With PBE+D3(BJ), we obtain for trigonal CdZnSeTe in P3m1, No. 156 a theoretical minimum direct energy gap of 0.605 eV.
With DFT-PBEsol, we obtain for cubic zinc monoxide (ZnO) in F-43m, No. 216 a theoretical minimum direct energy gap of 0.579 eV. Measurements on it find a band gap of 3.27 eV (zinc blende).
With PBE0@PBE, we obtain for tetragonal BaClBr in P4/nmm, No. 129 a theoretical minimum direct energy gap of 6.353 eV.
With PBE+D3(BJ), we obtain for rhombohedral LaAgO$_2$(11-20) in R-3m, No. 166 (3.8 Å film) a theoretical minimum direct energy gap of 2.963 eV.
Calculations on rhombohedral Ga$_3$AlPAs$_3$ in R3m, No. 160 with DFT (LDA) yield a theoretical minimum direct energy gap of 0.779 eV.
Calculations on B1 aluminium nitride(110) (8.6 Å film) with PBE+D3(BJ) yield a theoretical minimum direct energy gap of 1.010 eV. Experimentally, AlN (F-43m) has a smallest direct gap of 5.93 eV (film, spectroscopic ellipsometry).
With HSEsol, we obtain for tetragonal Ga$_2$AlAs$_3$(100) in I-4m2, No. 119 (4.1 Å film) a theoretical minimum direct energy gap of 2.318 eV.
Calculations on rock-salt AgCl in Fm-3m with DFT (r2SCAN) yield a theoretical minimum direct energy gap of 3.745 eV. Measurements on it find a smallest direct gap of 5.1 eV (roughly, at an unstated temperature, from the absorption edge).
Calculations on the (110) surface of InAlSb2 in I-42d (4.5 Å film) with HSE06@PBE yield a theoretical minimum direct energy gap of 1.924 eV.
With PBEsol+D3, we obtain for a sheet of hexagonal indium(II) sulfide (InS) in P6$_3$/mmc, No. 194 (2 layers) a theoretical minimum direct energy gap of 1.358 eV. In the lab, bulk InS (β, orthorhombic) shows a smallest direct gap of 2.58 eV.
With HSE06@PBE, we obtain for monoclinic Cd$_2$ZnCl$_6$ in C2/m, No. 12 a theoretical minimum direct energy gap of 5.051 eV.
Calculations on monoclinic In$_3$GaTe$_2$Se$_2$ in Cm, No. 8 with PBE+D3 yield a theoretical minimum direct energy gap of 0.215 eV.
With HSE06@PBE, we obtain for β-trigermanium tetranitride(0001) (7.8 Å film) a theoretical minimum direct energy gap of 1.863 eV.
With DFT-PBEsol, we obtain for trigonal CdZnS$_2$(11-20) in P3m1, No. 156 (7.9 Å film) a theoretical minimum direct energy gap of 2.155 eV.
Calculations on a sheet of monoclinic BiSbTe$_3$ in C2/m, No. 12 (1 layer) with HSE06@PBE yield a theoretical minimum direct energy gap of 1.430 eV.
With DFT-PBEsol, we obtain for orthorhombic GaAl$_4$As$_5$(100) in Imm2, No. 44 (6.1 Å film) a theoretical minimum direct energy gap of 0.595 eV.
With PBEsol+D3(BJ), we obtain for a sheet of α-dibismuth triselenide (2 layers) a theoretical minimum direct energy gap of 0.460 eV. As measured, Bi2Se3 (tetradymite-type layered, R-3m) has an optical gap of 0.52 eV (few layers, film, 6 layers, optical absorption).
With hybrid DFT (HSE06), we obtain for rhombohedral Sc$_2$Se$_2$Te in R-3m, No. 166 a theoretical minimum direct energy gap of 2.348 eV.
Calculations on orthorhombic InGaPAs(100) in Pmn2$_1$, No. 31 (6.2 Å film) with DFT-PBE yield a theoretical minimum direct energy gap of 0.623 eV.
Calculations on rock-salt yttrium(III) nitride(110) in Fm-3m, No. 225 (6.9 Å film) with HSE06@PBE yield a theoretical minimum direct energy gap of 1.887 eV. In the lab, bulk YN (Fm-3m) shows a smallest direct gap of 1.45 eV (powder, optical absorption edge).
Calculations on the (11-20) surface of Cd3SeTe2 in P3m1 (6.9 Å film) with revPBE+D3 yield a theoretical minimum direct energy gap of 1.556 eV.
Calculations on a sheet of LaYGeI2 in R3m (2 layers) with LDA (VWN) (remark: doubtful: the gap is so narrow that the bands may be crossed or inverted) yield a theoretical minimum direct energy gap of 0.213 eV.
With hybrid DFT (HSE06), we obtain for Cd5SeTe4 in R3m a theoretical minimum direct energy gap of 1.151 eV. Experiment gives Cd5SeTe4 (alloy, F-43m) a band gap of 1.43 eV (photoluminescence).
Calculations on rock-salt magnesium selenide(110) in Fm-3m, No. 225 (9.7 Å film) with LAK yield a theoretical minimum direct energy gap of 1.445 eV. In experiments on bulk MgSe (zincblende, F-43m), the band gap is 4.0 eV.